DFT results

Li2MgSn in P4/mmm was studied in PBE (remark: without LO-TO splitting), where its top zone-centre optical mode equals 342 cm⁻¹.

Within PBEsol, AlGaCO in R3m (under 20 GPa pressure) (remark: without LO-TO splitting) is found to have a top zone-centre optical mode of 783 cm⁻¹.

Within PET-OMat-S (machine-learned potential), Mn₂FePtNi₄ in Pmm2 (remark: without LO-TO splitting) is found to have a top zone-centre optical mode of 280 cm⁻¹.

When BP (zinc blende, F-43m) is measured, the highest zone-centre phonon is 794 cm⁻¹ (300 K, Raman scattering). wurtzite BP in P63mc was studied in PBE (remark: without LO-TO splitting), where its top zone-centre optical mode equals 796 cm⁻¹.

PbSe in Cmcm was studied in rev-vdW-DF2 (remark: without LO-TO splitting), where its top zone-centre optical mode equals 134 cm⁻¹.

HfZrO4 in Cmmm (+3% uniaxial strain along [100], other dimensions held) was studied in PBEsol (remark: without LO-TO splitting), where its top zone-centre optical mode equals 755 cm⁻¹.

In experiments on SnO2 (P42/mnm), the highest zone-centre phonon is 779.2 cm⁻¹ (rutile, powder, Raman). Within PBEsol, rutile SnO₂ (remark: without LO-TO splitting) is found to have a top zone-centre optical mode of 737 cm⁻¹.

Al₂PAs in R3m was studied in GFN1-xTB (tight binding) (remark: without LO-TO splitting), where its top zone-centre optical mode equals 393 cm⁻¹.

Within r2SCAN+D3(BJ), 1T-TiSe2 in P-3m1 (-1% biaxial strain in the (0001) plane) (remark: without LO-TO splitting) is found to have a top zone-centre optical mode of 314 cm⁻¹.

Bi₂CoFeO₆ in R3 was studied in MACE-MPA-0 (machine-learned potential) (remark: without LO-TO splitting), where its top zone-centre optical mode equals 418 cm⁻¹.

Within PBE, MgZnO₂ in P3m1 (ε_[112̄0] = -2.4%, uniaxial) (remark: without LO-TO splitting) is found to have a top zone-centre optical mode of 524 cm⁻¹.

In experiments on Si0.5Ge0.5 (diamond-type random alloy, Fd-3m), the highest zone-centre phonon is 490 cm⁻¹ (film, 300 K, Raman scattering). SiGe in P3m1 (ε_[112̄0] = +3.6%, uniaxial) was studied in GFN1-xTB (tight binding) (remark: without LO-TO splitting), where its top zone-centre optical mode equals 420 cm⁻¹.

Within PET-MAD-S 1.6 (machine-learned potential), InAlO₃ in P6₃/mmc (using the InGaO₃ cell parameters) (remark: without LO-TO splitting) is found to have a top zone-centre optical mode of 755 cm⁻¹.

K2Au2GeSe4 in Fddd was studied in PBE (remark: without LO-TO splitting), where its top zone-centre optical mode equals 269 cm⁻¹.

When Ga2O3 (β, C2/m) is measured, the highest zone-centre phonon is 772 cm⁻¹ (298 K, Ag(10), highest Raman-active mode). Within PBEsol, CaIrO3-type Ga₂O₃ (remark: without LO-TO splitting) is found to have a top zone-centre optical mode of 630 cm⁻¹.

Within PET-OMAD-S (machine-learned potential), In₂PAs in P4̄m2 (+2% equibiaxial strain in (110), other strain components zero) (remark: without LO-TO splitting) is found to have a top zone-centre optical mode of 280 cm⁻¹.

SnGe₃O₈ in Cmmm (ε_[001] = -4.5%, uniaxial) was studied in PBE (remark: without LO-TO splitting), where its top zone-centre optical mode equals 782 cm⁻¹.

Sn₅Si₃ in P3m1 was studied in GFN1-xTB (tight binding) (remark: without LO-TO splitting), where its top zone-centre optical mode equals 353 cm⁻¹.

Al5N2Sb2As in C2 was studied in PET-MAD-S 1.6 (machine-learned potential) (remark: without LO-TO splitting), where its top zone-centre optical mode equals 618 cm⁻¹.

Within PBEsol, NiPd in P6̄m2 (remark: without LO-TO splitting) is found to have a top zone-centre optical mode of 262 cm⁻¹.

YGa₂AlN₄ in Pm was studied in PET-OMAD-S+D3(BJ) (machine-learned potential) (remark: without LO-TO splitting), where its top zone-centre optical mode equals 801 cm⁻¹.

Within PW91, Sr₃In in Fm3̄m (remark: without LO-TO splitting) is found to have a top zone-centre optical mode of 115 cm⁻¹.

When Si3N4 (P63/m) is measured, the highest zone-centre phonon is 1047 cm⁻¹ (Raman). gamma-Si₃N₄ was studied in r2SCAN (remark: without LO-TO splitting), where its top zone-centre optical mode equals 981 cm⁻¹.

Pb2SnHfO6 in R3m was studied in SevenNet-l3i5 (machine-learned potential) (remark: without LO-TO splitting), where its top zone-centre optical mode equals 749 cm⁻¹.

Within PBE, NaCuSe in P4/nmm (remark: without LO-TO splitting) is found to have a top zone-centre optical mode of 172 cm⁻¹.

Within PET-OMat-S (machine-learned potential), RuPd₂Pt₃Si₃ in Amm2 (remark: without LO-TO splitting) is found to have a top zone-centre optical mode of 397 cm⁻¹.

Sn3PtS7Se in R3m was studied in PBEsol (remark: without LO-TO splitting), where its top zone-centre optical mode equals 335 cm⁻¹.

Al₂SeS in R3m was studied in PBE+D3(BJ) (remark: without LO-TO splitting), where its top zone-centre optical mode equals 477 cm⁻¹.

Within SevenNet-l3i5 (machine-learned potential), CaCdGeP2 in P63mc (+2% uniaxial strain along [11-20]) (remark: without LO-TO splitting) is found to have a top zone-centre optical mode of 264 cm⁻¹.

Within MACE-MPA-0 (machine-learned potential), AgNiCu₂ in R3̄m (remark: without LO-TO splitting) is found to have a top zone-centre optical mode of 248 cm⁻¹.

TaWC2 in P4/mmm was studied in r2SCAN (remark: without LO-TO splitting), where its top zone-centre optical mode equals 599 cm⁻¹.

CaTiO₃ in R3m (using the SrTiO₃ cell parameters) was studied in PET-OMat-S (machine-learned potential) (remark: without LO-TO splitting), where its top zone-centre optical mode equals 589 cm⁻¹.